Computed values

GGA-PBE gives Mg2CdZn3O6 in P3m1, no. 156 (biaxial ε∥ = +1%, (0001) plane) a volume of 13.2 Å³ per atom.
rVV10 gives Zr2SeTe3 in P3m1, no. 156 (ε_[1-100] = -2.4%, uniaxial) a volume of 30.0 Å³ per atom.
r2SCAN+D3(BJ)-ATM gives Ti3ReS5Se3 in P3m1, no. 156 a volume of 20.1 Å³ per atom.
r²SCAN gives BaAgAs in P63/mmc, no. 194 a volume of 28.0 Å³ per atom. Measurements on BaAgAs (P63/mmc) find a volume of 27.32 Å³/atom (diffraction).
r²SCAN predicts that C15 CaPt2 in Fd-3m has a volume of 18.7 Å³ per atom.
GGA-PBEsol predicts that PbZnSeTe in R3m, no. 160 has a volume of 33.0 Å³ per atom.
PET-OMat-S (machine-learned potential) predicts that VMoGe4 in Pmc21, no. 26 has a volume of 15.8 Å³ per atom.
GGA-PBEsol predicts that Sn6SiC5 in Cm, no. 8 (at p = 6 GPa) has a volume of 16.0 Å³ per atom.